Calculated properties

Formula & Symmetry & Theory & Remark & Result & expt. \\
\hline
ilmenite-type CuVO$_3$ & R-3 & r2SCAN+U+rVV10 & - & theoretical density 5.42 g/cm³ & - \\
MnAs & P4/nmm & r2SCAN & - & largest atom-resolved magnetic moment 3.63 Bohr magnetons; magnetic polarization J 0.00 T; Fermi-level spin polarization magnitude 0.00 %; energy advantage of parallel spin alignment over the best alternative arrangement -99 meV per magnetic atom & MnAs (P63/mmc): ordered moment = 3.3 μB (for Mn, at 4 K, by neutron diffraction), saturation magnetisation = 1.09 T (extrapolated to 0 K) \\
Al(N$_3$)$_3$ & R-3 & HSE06 & - & calculated minimum vertical gap between the valence and conduction bands 5.08 eV & - \\
NdMn$_2$Si$_2$ & I4/mmm & r2SCAN & 4f moments left out & net magnetization 0.00 μB/atom & saturation moment per atom = 1.03 μB (ThCr2Si2 type, powder, 4.2 K, at 20 kOe, Faraday method) \\
Mn$_2$ZrGa & Fm-3m & r2SCAN & - & incompressibility 91 GPa & - \\
Mg$_3$GeO$_5$ & Pmma & r2SCAN & - & formation energy -2.61 eV per atom & - \\
K$_3$TiMn$_2$As$_3$S & Cm & r2SCAN+rVV10 & - & calculated band gap E$_g$ 0.88 eV & - \\
CaFeO$_2$ & C2/m & r2SCAN+U & - & cell volume per atom 11.9 Å³ per atom & CaFeO2 (P4/mmm): volume = 12.69 Å³/atom (diffraction) \\